Computed values

MnFePtNi [#47] by r²SCAN -> net magnetic moment μ 2.02 μB per atom
Rb2Ti3CrO9 [#12] by r²SCAN -> net magnetic moment μ 0.00 μB per atom
Mn2Fe3Co3 [#25], +3.6% strain applied along the [100] axis by PBE (remark: doubtful) -> net magnetic moment μ 0.40 μB per atom
Mn2AsBr [P3m1], on the lattice of Mn2PBr by HSE06 -> net magnetic moment μ 0.00 μB per atom
La2MnAlSe6 [#123] by PBEsol -> net magnetic moment μ 0.38 μB per atom
HgMnS2 [Cm] by PBEsol -> net magnetic moment μ 0.00 μB per atom
MgMnSe2 [#141] by HSE06 -> net magnetic moment μ 0.00 μB per atom
AgInFe4O8 [#216] by rSCAN (remark: not the ground state; doubtful) -> net magnetic moment μ 1.43 μB per atom
chromium thiophosphate [#12], -2.25% (001) biaxial strain, out-of-plane dimension fixed by LDA -> net magnetic moment μ 0.50 μB per atom
manganese selenide [#194], +3.6% (11-20) biaxial strain, out-of-plane dimension fixed by PBEsol (remark: not the ground state) -> net magnetic moment μ 2.10 μB per atom
MnFeAs [#189] by LAK -> net magnetic moment μ 1.62 μB per atom
Ni4TiPbO8 [#216], lattice fixed to that of Ni4TiGeO8 by RPBE -> net magnetic moment μ 0.57 μB per atom
LaEuO3 [#156] by PBEsol -> net magnetic moment μ 1.20 μB per atom
manganese telluride [#194], +1.5% [0001]/[1-100] shear strain by rSCAN -> net magnetic moment μ 0.00 μB per atom
B27 iron monoboride, antiferromagnetic order between adjacent (010) planes by PW91 -> net magnetic moment μ 0.00 μB per atom [observed: FeB (FeB type, Pnma): saturation moment per atom = 0.56 μB (bulk magnetic measurements)]
BaSrMnWO6 [F-43m], at 8 GPa by PBEsol (remark: doubtful: the k-mesh, or the interpolation on it, may be too coarse) -> net magnetic moment μ 0.28 μB per atom
PdMnBO4 [Pnma] by PBE+U -> net magnetic moment μ 0.57 μB per atom
Mn3B2TiO8 [Pmc21] by PBE+U -> net magnetic moment μ 0.36 μB per atom
NiAs-type chromium monotelluride by LDA (VWN) -> net magnetic moment μ 1.86 μB per atom [observed: saturation moment per atom = 1.25 μB]
W3Mn [Pm-3n], on the lattice of W3Re by PBEsol -> net magnetic moment μ 0.21 μB per atom
Fe2Co2PtNi [Amm2], +1% biaxial strain in the (001) plane by PBE -> net magnetic moment μ 1.68 μB per atom
PdNi [#166] by PBEsol -> net magnetic moment μ 0.49 μB per atom
VMn5O8 [#12] by PBE+U -> net magnetic moment μ 0.36 μB per atom
Ni2VP2O9 [#108] by r²SCAN -> net magnetic moment μ 0.21 μB per atom
stannite-type copper manganese tin sulfide, +1.5% strain applied along the [100] axis by PBE -> net magnetic moment μ 0.61 μB per atom [observed: unstrained Cu2MnSnS4 (I-42m): saturation moment per atom = 0.5875 μB (in a saturating field, 1.4 K, vibrating-sample magnetometry)]
MnCuTe2 [P-3m1], +1.5% shear strain between [11-20] and [0001] by PBE -> net magnetic moment μ 1.00 μB per atom
FeCo6Pt7 [#123] by r²SCAN -> net magnetic moment μ 1.31 μB per atom
Mn2SSe [#156], lattice fixed to that of Zn2SSe by BLYP -> net magnetic moment μ 2.47 μB per atom
BaMnSb2 [I4/mmm] by PBE (remark: not the ground state) -> net magnetic moment μ 1.03 μB per atom
W3VS4Te4 [P3m1] by LDA -> net magnetic moment μ 0.06 μB per atom
MgMnTe2 [#8], +1.5% strain applied along the [001] axis by PBEsol -> net magnetic moment μ 0.00 μB per atom
L12 MnNi3 [#221], -0.5% (111) biaxial strain by r²SCAN -> net magnetic moment μ 1.37 μB per atom [observed: unstrained Ni0.75Mn0.25 (Pm-3m): saturation moment per atom = 1.02 μB (atomically ordered)]